formula & space group & system & functional & remark & result & experiment \\
\hline
In6PAs5 & P3m1, #156 & - & MACE-MPA-0 (machine-learned potential) & - & elastic tensor component C44 20.70 GPa & - \\
Ge5SSe2Te2 & Cm, #8 & - & PET-OMat-S (machine-learned potential) & - & heat of formation -0.16 eV per atom & - \\
ordered Si0.5Ge0.5 & P3m1, #156 & +2.4% strain applied along the [11-20] axis & Tersoff (force field) & - & strain-induced change in total energy 5.460 meV/atom; uniaxial tensile stress (negative in compression) 3.437 GPa & - \\
half-Heusler yttrium platinum bismuthide & - & (111) biaxial strain, ε = -4.5% & HSE & - & calculated E_g 0.00 eV & - \\
Hf2ZrTaSe8 & P2/m & -0.5% uniaxial strain along [010] & DFT-LDA & - & calculated E_g 0.00 eV & - \\
AgCuIn2Se2S2 & P-4, #81 & (100) biaxial strain, ε = +1.6% & GGA-PBE & - & lattice constant c 11.93 Å; ρ_calc 5.087 g/cm^3; mean nearest-neighbour distance 2.465 Å; shortest bond length from Se to its first coordination sphere 2.486 Å; maximum first-shell bond length around selenium 2.655 Å; relative change in the (100) interplanar spacing -2.271 % & - \\
Ti2TaNi2Al11 & P4mm, #99 & - & EAM (force field) & - & bulk modulus K 73 GPa & - \\
ZnPt2In3 & R3m, #160 & - & GGA-PBEsol & - & electronic DOS in a window of about ±0.2 eV centered on the Fermi energy 0.429 states/eV per atom & - \\
vanadium dioxide (VO2) & I4_1/amd, #141 & - & DFT-LDA & - & net magnetization 0.32 μ_B/atom & - \\
Sn2GeC & Pm, #6 & - & GGA-PBE & - & heat of formation 0.49 eV per atom & - \\
SnSi5 & P3m1, #156 & - & DFT-LDA & - & frequency of the lowest Γ-point optical mode (negative values denote imaginary frequencies) 69.62 cm^-1 & - \\
thallium phosphide (TlP) & Pm-3m, #221 & - & GGA-PBEsol & - & electronic DOS in a window of about ±0.2 eV centered on the Fermi energy 0.606 states/eV per atom & - \\
Co3Pd & Imm2, #44 & spin polarisation off & GGA-PBEsol & - & a 2.545 Å; cell parameter along the b axis 8.162 Å; lattice constant c 4.337 Å; ρ_calc 10.44 g/cm^3; mean nearest-neighbour distance 2.461 Å & - \\
trigonal Se & P3221 & - & RPBE+D3 & doubtful: it relaxed to a cell whose proportions differ from the given one's by over 8% & calculated minimum vertical band gap 1.037 eV & smallest direct gap 1.95 eV (at an unstated temperature) \\
SnSi5C2Ge4 & Cm, #8 & +1.6% strain applied along the [100] axis & GGA-PBE & - & V/N 18.8 Å³ per atom & - \\
Mo2Co3Ni3 & P4mm, #99 & - & GGA-PBEsol & doubtful: it includes the strain energy of another functional's geometry & heat of formation 0.02 eV per atom & - \\
PbZrO3 & Amm2 & -0.75% uniaxial strain along [010] & GGA-PBEsol & - & strain-induced change in total energy 0.501 meV/atom; uniaxial tensile stress (negative in compression) -1.349 GPa & - \\
gallium selenide (GaSe) & I4/mcm, #140 & -1.2% strain applied along the [110] axis & GGA-PBEsol & - & strain-induced change in total energy 0.606 meV/atom; uniaxial tensile stress (negative in compression) -0.625 GPa & - \\
gahnite (zinc aluminate) & - & -2.4% strain applied along the [001] axis & rigid-ion Morse (force field) & - & strain-induced change in total energy 2.248 meV/atom; uniaxial tensile stress (negative in compression) -3.119 GPa & - \\
In2NiAg & F-43m & - & PET-OMat-S (machine-learned potential) & without LO-TO splitting & highest optical phonon frequency at Γ 143 cm^-1 & - \\
TaVH & Cm & - & DFT-LDA & doubtful: it includes the strain energy of another functional's geometry & heat of formation -0.22 eV per atom & - \\
Zn6Te5Se & P31m, #157 & - & Stillinger-Weber (force field) & - & elastic tensor component C44 20.98 GPa; polycrystalline Poisson's ratio ν (Hill average) 0.326; polycrystalline P-wave velocity 4.028 km/s; transverse sound velocity v_t of the polycrystalline aggregate 2.048 km/s; Θ_D (elastic) 226.8 K & - \\
InGaPAs & Pm, #6 & (100) biaxial strain, ε = +1.2% & GGA-PBEsol & - & maximum first-shell bond length around indium 2.637 Å; relative change in the (100) interplanar spacing -1.232 % & - \\
NaCoZr2Cl11 & C2/m, #12 & - & PBE+U & - & net magnetization 0.20 μ_B/atom & - \\